Computed values

formula	space group	system	theory	mean atomic volume [Å3/atom]	experiment
zinc-blende AlP	F-43m	-	GGA-PBEsol	20.5	-
tetragonal LiH₂N	-	at a pressure of 2 GPa	MACE-MPA-0 (machine-learned potential)	7.9	LiH2N (I-4) at ambient pressure: volume 8.13 Å³/atom (diffraction)
Y₃Sc₄InN₈	Pm, #6	-	PET-OMat-S (machine-learned potential)	13.0	-
CdZnSeTe	P3m1	+1% biaxial strain in the (0001) plane	DFT-LDA	27.2	-
Ru3Pt	P-6m2	-	DFT-LDA	13.5	-
Bi₂Te₃	R-3m, #166	-	vdW-DF-C09	34.5	volume 33.95 Å³/atom (diffraction)
B1 MgSe	-	-	MACE-MPA-0 (machine-learned potential)	20.8	-
TiZrO4	P21	-	GGA-PBE	11.0	-